First-principles data

We ran r2SCAN meta-GGA on Ni₁₆GaSi₃₁ (space group No. 217) and found that its K0 is 162 GPa.

When KNi₈Be₄P₃ (space group No. 123) is calculated with r2SCAN meta-GGA, the K0 is 95 GPa.

When Mg2Sc2O5 (space group R-3m) is calculated with r2SCAN+rVV10, the K0 is 99 GPa.

We ran r2SCAN meta-GGA on Ca₂Co₂₀CuB₆ (space group No. 225) and found that its K0 is 189 GPa.

We ran r2SCAN meta-GGA on AgAl₉P₄Se₈ (space group No. 5) and found that its K0 is 55 GPa.

We ran r2SCAN meta-GGA on trirutile LiTaWO₆ and found that its K0 is 122 GPa.

When NaGa₅S₈ (space group No. 36) is calculated with r2SCAN+rVV10, the K0 is 39 GPa.

When NiPtO₃ (space group No. 148) is calculated with r2SCAN+U, the K0 is 203 GPa.

We ran r2SCAN meta-GGA on W2Ge3Si (space group P-4m2) and found that its K0 is 191 GPa.

When W2GaB2 (space group Pmmn) is calculated with r2SCAN meta-GGA, the K0 is 281 GPa.

We ran r2SCAN meta-GGA on Ni2SnTe2Se (space group P21) and found that its K0 is 87 GPa.

Experimentally, CoAs (MnP-type orthorhombic, Pnma) has a bulk modulus of 123 GPa (high-pressure diffraction). When CoAs (space group No. 194) is calculated with r2SCAN meta-GGA, the K0 is 146 GPa.

We ran r2SCAN+rVV10 on YScS₃ (space group No. 62) and found that its K0 is 83 GPa.

When Ni₂N (space group No. 123) is calculated with r2SCAN meta-GGA, the K0 is 248 GPa.

When Ba₂Sc₈Ir₅Cu₃ (space group No. 139) is calculated with r2SCAN meta-GGA, the K0 is 28 GPa.

When MgScReN₄ (space group No. 63) is calculated with r2SCAN meta-GGA, the K0 is 153 GPa.